orthorhombic Nb$_3$TaC$_4$ (Cmmm) by DFT (PBE) → volume 11.3 Å³/atom
FeNi2B3 (C2/m) by DFT (PBE) → shortest distance from Fe to its first shell of neighbours 2.114 Å, longest distance from Fe to its first shell of neighbours 2.148 Å
rhombohedral CdMgS$_2$ (R$\bar{3}$m), -1.6% uniaxial strain along [11-20] by GLLB-SC → theoretical smallest direct gap 2.986 eV
hcp Ta by SevenNet-l3i5 (machine-learned potential) (remark: without LO-TO splitting) → highest zone-center phonon 115 cm-1
trigonal InLiSe$_2$ (P3m1) by DFT (PBEsol) → bulk modulus 31 GPa
α-Fe, -1.2% uniaxial strain along [001] by DFT (PBEsol) → magnetic moment 2.10 μB/atom [lab value: unstrained Fe (bcc, Im-3m): saturation moment per atom = 2.2 μB]
SnO (Pmn21) by DFT (r2SCAN) (remark: doubtful: it includes the strain energy of another functional's geometry) → formation energy -1.27 eV/atom [lab value: SnO (P4/nmm): formation enthalpy = -280.7 kJ/mol (298 K)]
rhombohedral SnCrTe$_3$ (R$\bar{3}$) by rev-vdW-DF2 → volume 29.5 Å³/atom
tetragonal Ni$_2$YSi$_2$ (I4/mmm) by DFT (LDA) → density of states within about 0.2 eV of the Fermi level 0.606 states/eV per atom
cubic VLi$_3$S$_4$ (P$\bar{4}$3m) by BLYP → bulk modulus 11 GPa
trigonal Al$_2$PAs (P3m1) by DFT (PBE) (remark: doubtful) → electron effective mass 0.32 m_e
tetragonal Li$_6$SiWTe$_8$ (P$\bar{4}$2m) by r²SCAN+rVV10 → volume 33.6 Å³/atom
monoclinic ZrGeO$_4$ (P2$_1$/c) by DFT (LDA) (remark: doubtful: the result may have an error that comes from the set-up or the analysis) → electron effective mass 0.76 m_e
Te2MoO9 (Cmmm) by TPSS (remark: doubtful) → hole mass (harmonic mean over directions) 1.601 m_e
fluorite-type ScH$_2$, +3% biaxial strain in the (001) plane by PET-OMAD-S (machine-learned potential) (remark: without LO-TO splitting) → highest zone-center phonon 1163 cm-1
rhombohedral Al$_3$Ga$_4$P$_7$ (R3m), +2% biaxial strain in the (0001) plane, other dimensions held by GFN1-xTB (tight binding) → energy relative to the unstrained cell 8.898 meV/atom, mean in-plane stress, positive in tension 3.086 GPa
InGa2AlO6 (Cm), +1% uniaxial strain along [010] by DFT (PBEsol) → lattice constant a 12.36 Å, lattice constant b 3.126 Å, lattice constant c 5.915 Å, density 5.633 g/cm³, mean distance to the nearest neighbour 1.881 Å, shortest distance from O to its first shell of neighbours 1.830 Å
orthorhombic PdPtSi$_2$ (Pmn2$_1$) by DFT (PBE) → density of states within about 0.2 eV of the Fermi level 0.254 states/eV per atom
hexagonal Na3Sb (P63/mmc) by PBEsol+D4 (remark: without LO-TO splitting) → highest zone-center phonon 202 cm-1
orthorhombic Bi$_2$Ca$_2$Sr$_2$O (Imm2) by DFT (PBEsol) → formation energy -1.54 eV/atom
PbAs2S4 (Pnma), -2.25% uniaxial strain along [001] by DFT (PBE) → volume 23.4 Å³/atom [lab value: unstrained PbAs2S4 (Pnma): volume = 23.16 Å³/atom (diffraction)]
tetragonal K$_2$Si$_2$O$_5$ (I4$_1$/a), +2% biaxial strain in the (110) plane, other dimensions held by PBE+D3 → theoretical smallest direct gap 4.452 eV
orthorhombic ZrHfO$_4$ (Pmmn), -0.5% uniaxial strain along [100] by DFT (PBE) → theoretical band gap 4.20 eV
monoclinic NbTa$_3$O$_{10}$ (Pm), +3.6% biaxial strain in the (001) plane, other dimensions held by DFT (LDA) → theoretical band gap 2.67 eV
orthorhombic Ni$_2$CsF$_5$ (Imma) by PBE+U → volume 16.6 Å³/atom
rhombohedral MgSb$_2$TiS$_6$ (R3) by DFT (PBEsol) → theoretical band gap 0.70 eV
monoclinic GeSi$_2$N$_4$ (Pm), +2% biaxial strain in the (001) plane, other dimensions held by vdW-DF-cx → electron effective mass 0.40 m_e
trigonal NiCoSi (P3m1) by PET-OMat-S (machine-learned potential) → formation energy -0.45 eV/atom
tetragonal PtSr$_2$TeO$_6$ (I4/m) by PET-MAD-S 1.6 (machine-learned potential) → volume 13.5 Å³/atom
VReSe4 (P-3m1), at 0.5 GPa by rev-vdW-DF2 → density of states within about 0.4 eV of the Fermi level 0.685 states/eV per atom, spin polarisation near the Fermi level -7.18 %, largest spin moment on one atom 0.727 μB
monoclinic Al$_2$InN$_3$ (Cm) by HSE06@PBE → theoretical smallest direct gap 2.902 eV
rock-salt NbN by DFT (PBEsol) → volume 10.4 Å³/atom [lab value: volume = 10.52 Å³/atom (diffraction)]